First-principles data

r2SCANh gives α-quartz silicon dioxide (P3_121) a theoretical largest eigenvalue gap in the neighborhood of the Fermi level of 7.395 eV and a theoretical E_LUMO − E_HOMO of 7.395 eV. In experiments on SiO2 (P3121), the band gap is 9.0 eV (quartz, approximate).
rSCAN gives AgSbH4F2 (I4/mmm) a theoretical band gap of 0.00 eV.
r2SCAN+D3(BJ) predicts that As_S (site 2 of 4) in Nb1 S4 Te4 W3 (Pm) (1 in 8) has an a of 5.873 Å, a b of 3.402 Å, a c-axis lattice parameter of 13.45 Å, an avg. dopant–NN distance (3 neighbors) of 2.559 Å and an atomic volume change ΔΩ/Ω0 of 0.536 %.
PBEsol predicts that Au3 Co2 Ti3 (P-62m) has a mean density of states in a window of roughly ±0.2 eV centred on EF of 0.769 states/eV per atom, an isotropic shear modulus μ (Hill approximation) of 70.35 GPa, an E_Hill of 186.9 GPa, an elastic tensor component C11 of 305.8 GPa, an elastic tensor component C12 of 131.6 GPa and an elastic tensor component C13 of 136.9 GPa.
PET-OMAD-S+D3(BJ) (machine-learned potential) gives the (100) Al2 As1 B1 P2 surface (I-4m2) (7.3 Å film) a specific surface energy of 1.16 J m-2.
r2SCAN gives the (10-10) Ba1 In1 Pd1 surface (P-62m) (20.1 Å film) a mean density of states in a window of roughly ±0.2 eV centred on EF of 0.514 states/eV per atom.
vdW-DF-C09 gives ordered In0.25Ga0.75Te (P6_3mc) a theoretical largest eigenvalue gap in the neighborhood of the Fermi level of 0.378 eV and a theoretical E_LUMO − E_HOMO of 0.378 eV.
v2-sregTM predicts that Sn_Hf (site 3 of 5) in Hf4 In1 N1 (P2/m) (12.5% Sn) (remark: doubtful: the average over energy may be far from the value at the Fermi level itself, and can even change the other way) has a mean density of states in a window of roughly ±0.4 eV centred on EF of 0.534 states/eV per atom.
MACE-MPA-0 (machine-learned potential) gives the (11-20) Co1 Cu2 Pt2 surface (R3m) (4.0 Å film) a specific surface energy of 1.86 J m-2.
r2SCAN gives a two-dimensional (2D) nanosheet of ordered W0.5Mo0.5SSe (C2/m) (2 layers) a theoretical band gap of 1.60 eV. Experiment gives W0.5Mo0.5SSe (alloy, P63/mmc) an optical gap of 1.74 eV (nanostructure, UV-Vis absorbance).
HSEsol predicts that Al4 As1 Ga2 N5 (Cm) has a mean density of states in a window of roughly ±0.4 eV centred on EF of 0.021 states/eV per atom.
r2SCAN+SOC gives Y_Ca in Ca1 Cu2 Sr2 (P4/mbm) (1 in 6) (remark: doubtful: it includes the strain energy of another functional's geometry) a ΔE_sub of 0.26 eV.
r2SCAN gives the (100) Au1 Bi2 Sr1 surface (P4/nmm) (7.1 Å film) a theoretical band gap of 0.00 eV.
r2SCAN predicts that V_Ti^× (site 2 of 3) in Se8 Ti5 (C2/m) (26-atom cell) has an average displacement of first-nearest-neighbor atoms away from the defect site of 0.015 Å and a maximum change in position of a host atom of 0.129 Å.
HSE06 predicts that the (10-10) surface of RbK2I3 (P-3m1) (13.1 Å film) has a CBM depth below vacuum of 1.86 eV.
r2SCAN predicts that Sb_Hf (next to 6 Se) in a sheet of ordered Hf0.6Zr0.4S0.8Se1.2 (1 in 6) (remark: doubtful) has a net spin magnetic moment per cell of 0.333 Bohr magnetons and a maximum atom-resolved spin moment of 0.042 Bohr magnetons.